DFT results

Q: What does r2SCAN give for TiWC2 in R-3m?
A: The formation energy is -0.50 eV per atom.

Task: estimate the r2SCAN result for Ti2V2AlC3 in P63/mmc.
Answer: density 4.89 g/cm³, energy above competing phases -5 meV/atom, cohesive energy 6.44 eV/atom and states at Fermi level 0.32 per eV per atom

Task: estimate the r2SCAN result for BaThS3 in Pnma.
Answer: shear modulus 26 GPa and Young's modulus 68 GPa

Q: What does PBEsol give for PrRuSi in P4/nmm (remark: 4f moments left out)?
A: The magnetic moment is 0.00 μB per atom.

Q: What does RPBE give for the VMo7PdAu3(001) surface in P2/m?
A: The adsorption energy of H by RPBE is 0.45 eV, the adsorption energy of CO by RPBE is 0.04 eV and the adsorption energy of H less that of CO by RPBE is 0.40 eV.

Q: What does r²SCAN+rVV10 give for LiMgBeInTe4 in I-4?
A: The density is 4.63 g/cm³, the energy above competing phases is 20 meV/atom and the cohesive energy is 3.22 eV/atom.

Task: estimate the r2SCAN result for TlAg2Zn2(AsO4)3 in I41/acd.
Answer: density 6.66 g/cm³, energy above competing phases 45 meV/atom and cohesive energy 3.85 eV/atom

Task: estimate the r2SCAN result for Pb7Ti3O7I12 in P-3.
Answer: density 5.42 g/cm³, energy above competing phases 39 meV/atom and cohesive energy 3.94 eV/atom

Task: estimate the PBEsol result for TiW2Al in Fm-3m.
Answer: volume 15.2 Å³ per atom

Task: estimate the r2SCAN result for the ScTi4N6(154) surface in Cmcm.
Answer: surface energy 2.01 J/m²

As measured, LiTaO3 (R3c) has a volume of 10.56 Å³/atom (diffraction).
Q: What does r2SCAN give for LiTaO3 in Pnna?
A: The volume is 11.1 Å³ per atom.

In experiments on GeAs (monoclinic layered, C2/m), the band gap is 0.8 eV (single crystal, 77 K, scanning tunnelling spectroscopy).
Task: estimate the HSE06 result for GeAs in C2/c.
Answer: calculated least direct gap 1.87 eV

Task: estimate the r2SCAN result for TaRu3 in P-6m2.
Answer: volume 14.6 Å³ per atom

Task: estimate the LDA result for the (010) surface of Zn24S23 in Pm.
Answer: surface energy 0.61 J/m²

Task: estimate the r2SCAN result for the CaThB4C4(001) surface in P4/mnc.
Answer: adsorption energy of whole CH4 in r2SCAN -0.25 eV

Task: estimate the a fit to the RPA's screening (on r²SCAN's bands) result for 3R-CuAlO2.
Answer: inverse range of the screening 1.40 Å⁻¹

Task: estimate the r²SCAN-L result for Pd8CuAg5Hg2 in C2/m.
Answer: calculated band gap 0.00 eV

Q: What does r²SCAN+rVV10 give for Be2GeSiAs4 in Pc?
A: The density is 4.53 g/cm³, the energy above competing phases is 13 meV/atom and the cohesive energy is 3.87 eV/atom.

Q: What does HSE06 give for K2CdZnP2 in Pmmn?
A: The calculated band gap is 1.28 eV.

Task: estimate the r2SCAN result for ZnWN2 in P63/mmc.
Answer: bulk modulus 285 GPa

Task: estimate the r2SCAN result for Ra7Ba25O32 in Pm-3m.
Answer: shear modulus 36 GPa and Young's modulus 93 GPa

Q: What does r²SCAN+rVV10 give for the TaIr2AlSb2(001) surface in I-42d?
A: The surface energy is 1.95 J/m².

Q: What does r2SCAN give for the Zn8Ga3CrO8N4(1-10) surface in P1?
A: The surface energy is 1.28 J/m².

Q: What does r2SCAN give for Nb3B2 in P4/mbm?
A: The bulk modulus is 245 GPa.

Q: What does r2SCAN give for the TlBa2SbO6(31-1) surface in C2/m (on: anion)?
A: The adsorption energy of H on an anion is -1.59 eV.

Task: estimate the G0W0 from r²SCAN (with r²SCAN's spin-orbit coupling added) result for MgTa2O4 in Pnnm.
Answer: calculated least direct gap by G0W0 with spin-orbit coupling 2.50 eV and calculated excess of the least direct gap over the band gap by G0W0 with spin-orbit coupling 0.07 eV

Task: estimate the r2SCAN result for UHf3C4 in R-3m.
Answer: volume 13.2 Å³ per atom

Task: estimate the r2SCAN result for InGa5S6 in Cm.
Answer: volume 23.4 Å³ per atom

Q: What does r2SCAN give for ScHf5Pd16Si7 in P4/mmm?
A: The magnetic moment is 0.00 μB per atom.

Q: What does r²SCAN+rVV10 give for Cd3TeSe2 in P3m1?
A: The binding energy of a hydrogen-like donor is 11.1 meV, the orbital radius of a hydrogen-like donor is 62.2 Å and the static permittivity that screens a point charge is 10.4.

Q: What does the study of a defect (r²SCAN, along one configuration coordinate) give for a potassium atom occupying a barium lattice site in BaPbSe2 in P21/c?
A: The width of the defect's emission band at half its height, at 300 K is 0.33 eV and the defect's Huang-Rhys factor is 23.9.

Q: What does r²SCAN+U give for Ti5IrO12 in F222 (remark: the magnetic order is undecided)?
A: The largest atomic moment is 0.44 μB, the magnetisation is 0.06 T and the lead of parallel spins over the best other order is -0.2 meV per magnetic atom.